Q: What does r2SCAN give for Co₂FeAl [Fm-3m, No. 225] (remark: doubtful)?
A: The DOS within ~0.2 eV of EF is 0.275 states/eV per atom and the spin polarization near the Fermi level is 34.36 %.

Q: What does PW91 give for niobium mononitride (NbN) [P6₃mc, No. 186]?
A: The DOS within ~0.2 eV of EF is 0.306 states/eV per atom, the Fermi velocity averaged over the Fermi surface is 3.147 10⁵ m/s and the total energy with respect to the NaCl-type structure is 169.8 meV atom⁻¹.

Task: estimate the r2SCAN result for PdCd [P-6m2, No. 187] (cell parameters taken from AgCd).
Answer: DOS within ~0.2 eV of EF 0.436 states/eV per atom, Fermi velocity averaged over the Fermi surface 7.698 10⁵ m/s, Hill-averaged shear modulus GH 23.03 GPa, E_VRH 62.13 GPa, elastic constant C11 91.89 GPa and elastic constant C12 50.55 GPa

Q: What does PBE give for PtPdGe₂ [Pmc2₁, No. 26] (+3% strain applied along the [001] axis)?
A: The DOS within ~0.2 eV of EF is 0.267 states/eV per atom.

Q: What does PBE give for ζ′-Au₅Sn?
A: The DOS within ~0.2 eV of EF is 0.289 states/eV per atom.

Task: estimate the PBEsol result for AuAg₃ [Pmmn, No. 59] (-2.4% strain applied along the [010] axis).
Answer: DOS within ~0.2 eV of EF 0.251 states/eV per atom and axial stress under uniaxial loading (tensile positive) -3.175 GPa

Task: estimate the PBEsol result for a sheet of FeCoTe2 (+1.5% biaxial strain in its plane) (remark: doubtful).
Answer: DOS within ~0.2 eV of EF 0.603 states/eV per atom, elastic strain energy 3.072 meV atom⁻¹ and average in-plane stress σ2D (+ tensile, − compressive) 0.905 N/m

Task: estimate the PBEsol result for Ni₄InBi [P-6m2, No. 187].
Answer: DOS within ~0.2 eV of EF 0.716 states/eV per atom

Q: What does PBE+rVV10L give for C15 Laves phase BaPd₂ [Fd-3m, No. 227] ((001) plane strained biaxially by +2.4%, remaining dimensions unchanged) (remark: doubtful)?
A: The DOS within ~0.2 eV of EF is 0.246 states/eV per atom.

Task: estimate the RPBE result for V6FeAu [Pm-3].
Answer: DOS within ~0.2 eV of EF 0.990 states/eV per atom

Q: What does rev-vdW-DF2 give for SrMn₂As₂ [P-3m1, No. 164] (cell parameters taken from SrMn₂P₂)?
A: The DOS within ~0.2 eV of EF is 0.679 states/eV per atom, the spin polarization near the Fermi level is 25.33 % and the maximum atom-resolved spin moment is 1.912 μB.
Experiment gives unstrained SrMn2As2 (trigonal CaAl2Si2-type, P-3m1) an ordered moment of 3.6 μB (for Mn, neutron diffraction).

Q: What does r2SCAN give for a freestanding sheet of ZrVSe₂Te₂?
A: The DOS within ~0.2 eV of EF is 0.370 states/eV per atom and the spin polarization near the Fermi level is 60.17 %.